Simulation summary

rock salt silver chloride by LDA -> average volume per atom 19 Å3/atom [measured: volume = 21.33 Å³/atom (diffraction)]